Formula	Symmetry	Case	Method	V/N [Å3/atom]	expt.
GaNi2Al	#225	-	PET-OMat-S (machine-learned potential)	12.1	-
cubic strontium zirconate	-	-	MACE-MPA-0 (machine-learned potential)	14.8	SrZrO3 (Pnma): volume = 13.79 Å³/atom (diffraction)
NiCu3	#65	-	PBEsol	11.1	-
BiScO3 (bismuth scandate)	#161	-	PBE	14.1	BiScO3 (C2): volume = 13.73 Å³/atom (diffraction)
AlBNAs	#156	-	r2SCAN+rVV10	14.0	-
Pt2Te3	#166	+1.2% uniaxial strain along [0001]	PBE+D3(BJ)	23.4	unstrained Pt2Te3 (R-3m): volume = 23.54 Å³/atom (diffraction)
SrPd2As2	#139	-	PBE	20.5	-
KAgCl2 (potassium dichloroargentate)	#123	-	PBEsol	24.3	-